Calculated properties

compound & symmetry & system & method & remark & result & experimental value \\
\hline
CsPH & C2/m & - & DFT (r2SCAN) & - & ρ_calc 3.301 g/cm3; average nearest-neighbor distance ⟨dNN⟩ 1.973 Å; unit cell dimension a 11.67 Å; length of lattice vector b 5.561 Å; c-axis lattice parameter 5.113 Å; β (conventional cell) 90.92 deg & - \\
rhombohedral yttrium silver selenide YAgSe2 & R-3m & - & rVV10 & - & frequency of the lowest Γ-point optical mode (negative values denote imaginary frequencies) 50.07 1/cm & - \\
ZrAl3-type Pd3In & I4/mmm & +1% biaxial strain parallel to (001) & DFT (r2SCAN) & - & calculated band-gap energy 0.00 eV & - \\
orthorhombic GaB3N2As2 & Pmm2 & - & GW (G0W0 from r2SCAN) & - & calculated minimum vertical band gap 0.483 eV & - \\
CaAu2 & P6/mmm & - & hybrid DFT (HSE06) & - & calculated band-gap energy 0.00 eV & - \\
monoclinic copper tin oxide CuSnO2 & C2/m & ε_biax = -4.5% in the (010) plane, all other strains zero & HSE06+D3(BJ) & - & maximum site-projected spin moment 0.701 μB & - \\
orthorhombic cadmium titanium oxide (CdTiO3) & Pnma & - & DFT (r2SCAN) & - & atomic volume 11.0 Å³/atom & CdTiO3 (Pna21): volume = 11.03 Å³/atom (diffraction) \\
tetragonal intermetallic TiNbMn2 & P4/mmm & - & MGGAC & doubtful & average Fermi velocity 4.768 10⁵ m/s & - \\
Bi3GaS3Te3 & Pm & +2.4% biaxial strain in the (001) plane, other dimensions held & evGW0@r2SCAN & - & calculated band-gap energy 1.21 eV & - \\
trigonal intermetallic Ir7RhNi2 & P3m1 & - & hybrid DFT (HSE06) & - & DOS near EF (about ±0.2 eV) 0.872 states/eV per atom & - \\
half-Heusler DyAuPb & - & - & PBEsol+U & - & net magnetization 1.63 Bohr magnetons per atom & - \\
orthorhombic zirconium titanium iron arsenide Zr2Ti4FeAs2 & Amm2 & in the unit cell of Hf4Zr2FeAs2 & DFT (r2SCAN) & - & calculated band-gap energy 0.00 eV & - \\
cubic ordered Ta0.25Nb0.75C & Pm-3m & - & PET-MAD-S 1.6 (machine-learned potential) & - & Voigt–Reuss–Hill shear modulus 123.7 GPa; Hill-averaged Young's modulus 312.9 GPa; elastic stiffness constant C11 539.4 GPa; elastic stiffness constant C12 62.45 GPa; elastic stiffness constant C44 77.16 GPa; isotropic Poisson ratio (VRH) 0.265 & - \\
triclinic C8H28F6N2O4V2 & P-1 & - & PET-OMat-S+D3(BJ) (machine-learned potential) & - & frequency of the lowest Γ-point optical mode (negative values denote imaginary frequencies) 44.48 1/cm & - \\
In4Ga2Se5S & P3m1 & at 2 GPa & vdW-DF & - & electron effective mass m* 0.10 m_0 & - \\
triclinic Cd8Mg2SeSTe8 & P1 & under 1.5 GPa pressure & DFT-PBEsol & - & electron effective mass m* 0.09 m_0 & - \\
hexagonal zinc sulphide & - & - & DFT-PBEsol & - & harmonic mean of the directional hole effective masses 0.438 m_0 & hole mass = 0.49 m_e (in the basal plane, top) \\
β-Al2TiO5 & Cmcm & - & rigid-ion Morse (force field) & doubtful: it relaxed to a cell whose proportions differ from the given one's by over 8% & atomic volume 10.2 Å³/atom & - \\
monoclinic Ag2ZnGeSSe3 & Cm & - & DFT-PBEsol & - & E_form -0.29 eV per atom & - \\
rhombohedral francium chromium fluoride FrCrF6 & R-3m & magnetic ordering: ferromagnetic & vdW-DF2 & - & spin polarization P close to the Fermi level 99.46 %; maximum site-projected spin moment 0.976 μB & - \\
trigonal silver indium gallium oxide Ag2InGaO4 & P-3m1 & - & DFT (LDA) & - & electron effective mass m* 0.30 m_0 & - \\
orthorhombic intermetallic W2RuPt & Pmmm & - & DFT-PBEsol & - & E_form -0.14 eV per atom & - \\
MgFeSn & P4/nmm & spins up-down-up-down & TM & - & maximum site-projected spin moment 2.334 μB; energy relative to the FM-initialized state 164.1 meV per Fe atom & - \\
hexagonal ordered Mo0.5W0.5N & P-6m2 & - & DFT (r2SCAN) & - & DOS near EF (about ±0.4 eV) 0.547 states/eV per atom & - \\
BaSrRu2O6 & P63/mmc & at 2 GPa & DFT (r2SCAN) & - & atomic volume 12.9 Å³/atom & - \\
C4H2N2O4 & P21/c & - & SevenNet-0+D3(BJ) (machine-learned potential) & doubtful: it relaxed to a cell whose proportions differ from the given one's by over 8% & frequency of the lowest Γ-point optical mode (negative values denote imaginary frequencies) 52.88 1/cm & - \\
trigonal intermetallic RhCo5Ni4 & P3m1 & -1.5% biaxial strain parallel to (0001) & MACE-MPA-0 (machine-learned potential) & - & strain energy 7.313 meV/atom; half-trace of the in-plane stress tensor (compression negative) -7.147 GPa & - \\
hexagonal calcium gold phosphide CaAuP & P63/mmc & - & DFT (r2SCAN) & - & unit cell dimension a 4.261 Å; c-axis lattice parameter 7.951 Å; ρ_calc 7.120 g/cm3; average nearest-neighbor distance ⟨dNN⟩ 2.694 Å & a = 4.245, c = 7.87 Å (diffraction) \\
hexagonal ordered InSb0.5As0.5 & P-6m2 & under 4 GPa pressure & hybrid DFT (HSE06) & - & DOS near EF (about ±0.4 eV) 0.323 states/eV per atom & - \\
Al8Ge & I4/mmm & - & DFT (LDA) & - & frequency of the lowest Γ-point optical mode (negative values denote imaginary frequencies) 77.66 1/cm & - \\
RbCaCl3 & P4/mbm & on the lattice of RbSrCl3 & PBE0 & - & calculated minimum vertical band gap 6.965 eV & - \\
hexagonal intermetallic ScIrNiGa & P63mc & - & PET-OMat-S (machine-learned potential) & without LO-TO splitting & highest-frequency Γ mode without LO–TO splitting 232 1/cm & - \\